DFT results

Within r²SCAN+rVV10, Bi4Ca2O7I2 (#8) is found to have an average volume per atom of 21 Å³ per atom.
Na2H2S3O10F2 (#18) was studied in r²SCAN+rVV10, where its average volume per atom equals 13 Å³ per atom.
Within PBE, AgF3 (R-3c) is found to have an average volume per atom of 17 Å³ per atom.
ZnNi3B2 (#12) was studied in r²SCAN, where its average volume per atom equals 9 Å³ per atom. Experiment gives it a volume of 9.49 Å³/atom (293 K, diffraction).
MoNaRbO4 (#143) was studied in r²SCANh, where its average volume per atom equals 17 Å³ per atom.
Within r²SCAN, SnCuPd (#189) is found to have an average volume per atom of 17 Å³ per atom.
Sc2Gd2Ba3O9 (#155) was studied in PBE, where its average volume per atom equals 16 Å³ per atom.
Within r²SCANh, CuGaO(PO4) (C2/c) is found to have an average volume per atom of 10 Å³ per atom.
Within r²SCANh, Zn2AlAsN4 (I-4) is found to have an average volume per atom of 11 Å³ per atom.
Within r²SCAN, ThZnAs2 (P3m1) is found to have an average volume per atom of 26 Å³ per atom.
Within r²SCAN, Ga3Ir4Sc (#229) is found to have an average volume per atom of 14 Å³ per atom.
Within r²SCAN, chalcopyrite InLiTe2 is found to have an average volume per atom of 33 Å³ per atom.
Within r²SCAN+rVV10, TiP2O6 (#14) is found to have an average volume per atom of 13 Å³ per atom.
Within r²SCAN+rVV10, CsICl2 (R-3m) is found to have an average volume per atom of 34 Å³ per atom. In the lab, it shows a volume of 35.27 Å³/atom (diffraction).
SbBr3 (#62) was studied in r²SCAN+D4, where its average volume per atom equals 35 Å³ per atom. Experiment gives SbBr3 (Pnma) a volume of 34.31 Å³/atom (diffraction).
rock-salt YBi (Fm-3m) was studied in PBE, where its average volume per atom equals 32 Å³ per atom.
Within PBE, Zn4Ni3Sc12 (#146) is found to have an average volume per atom of 20 Å³ per atom.
Within PBE, La2NaSbO6 (#14) is found to have an average volume per atom of 14 Å³ per atom.
Ir2Ta3B6 (#38) (without spin polarization) was studied in PBE, where its average volume per atom equals 10 Å³ per atom.
Within r²SCAN, PtNbTi2 (#40) is found to have an average volume per atom of 16 Å³ per atom.
Within r²SCAN+U, PdMnF4 (#65) is found to have an average volume per atom of 14 Å³ per atom.
Be3Co2Si (#5) was studied in r²SCAN, where its average volume per atom equals 9 Å³ per atom.
Within r²SCAN, layered hexagonal MoMgN2 is found to have an average volume per atom of 10 Å³ per atom. Experiment gives it a volume of 9.68 Å³/atom (298 K, diffraction).
Within HSE06, ordered PbHf0.5Ti0.5O3 (#99) is found to have an average volume per atom of 14 Å³ per atom.